Computed values

trigonal SrRh₂O₆ [P3̄1m], neutral native Sr interstitial (Srᵢ), 27-atom cell; MS-B86bl; density of states within about 0.4 eV of the Fermi level 0.518 states/eV per atom; spin polarisation near the Fermi level -30.23 %; net spin moment of the cell 9.832 μB; largest spin moment on one atom 0.854 μB
CaZn4Si3 [P4/mmm], neutral Si interstitial, 32-atom cell; PBEsol; density of states within about 0.4 eV of the Fermi level 0.231 states/eV per atom
trigonal Rh₃NiAl₆ [P3m1], neutral Ni on the Rh site (NiRh) (site 2 of 3), 30-atom cell; r2SCAN; density of states within about 0.4 eV of the Fermi level 0.435 states/eV per atom
orthorhombic Cu₄Sn₃Bi [Pmm2], Sb on the Bi site (SbBi), 1 in 4; LDA; density of states within about 0.4 eV of the Fermi level 0.356 states/eV per atom
hexagonal dinickel germanide [P6̄2m], Al on the Ge site (AlGe) (site 1 of 2), 1 in 9; r2SCAN+rVV10+SOC; density of states within about 0.4 eV of the Fermi level 0.552 states/eV per atom
monoclinic Cu₁₁Sb₃ [Pm], neutral Sb on the Cu site (SbCu) (site 1 of 11), 28-atom cell; r2SCAN+SOC; density of states within about 0.4 eV of the Fermi level 0.225 states/eV per atom
Co3Si [P63/mmc], Mn substituting for Co, 1 in 18; r2SCAN; density of states within about 0.4 eV of the Fermi level 0.903 states/eV per atom; spin polarisation near the Fermi level -57.70 %; net spin moment of the cell 24.45 μB; largest spin moment on one atom 3.075 μB
rhombohedral LaPt₄Al₃ [R3̄m], Sn on the Al site (SnAl) (8-fold site), 1 in 21; r2SCAN+SOC; density of states within about 0.4 eV of the Fermi level 0.277 states/eV per atom
rutile vanadium dioxide [P4₂/mnm], Cd on the vanadium site (Cd_V), 1 in 8; PBEsol; density of states within about 0.4 eV of the Fermi level 0.449 states/eV per atom; spin polarisation near the Fermi level 62.74 %; net spin moment of the cell 4.997 μB; largest spin moment on one atom 0.968 μB
Ba5BiAs2 [I4/mcm], neutral Ba vacancy (4-fold site), 32-atom cell; SCAN+rVV10; density of states within about 0.4 eV of the Fermi level 0.347 states/eV per atom
tetragonal LaScGa₂ [P4/mmm], neutral vacancy on the La sublattice (VLa), 32-atom cell; vdW-DF; density of states within about 0.4 eV of the Fermi level 0.675 states/eV per atom
monoclinic AgIn₄Bi [Pm], Pb on the In site (PbIn) (site 3 of 4), 25% Pb; r2SCAN; density of states within about 0.4 eV of the Fermi level 0.426 states/eV per atom
hexagonal Hf₄SnAsN₂ [P6̄m2], W on the Hf site (WHf) (site 2 of 2), 1 in 16; LDA; density of states within about 0.4 eV of the Fermi level 0.379 states/eV per atom
L10 CoPt [P4/mmm]; HSE06 (remark: doubtful: it relaxed to a cell whose proportions differ from the given one's by over 8%); density of states within about 0.4 eV of the Fermi level 0.298 states/eV per atom; spin polarisation near the Fermi level -36.02 %; largest spin moment on one atom 2.466 μB [experiment: ordered moment 1.7 μB (for Co, on a powder)]
tetragonal Mg₃Y₄Ir [P4/mmm], Ca on the Y site (CaY) (14-fold site), 1 in 16; HSE06; density of states within about 0.4 eV of the Fermi level 0.589 states/eV per atom
Na6CdGe2 [C2/m], neutral Na-on-Cd antisite, 36-atom cell; r2SCAN+SOC (remark: doubtful); density of states within about 0.4 eV of the Fermi level 0.260 states/eV per atom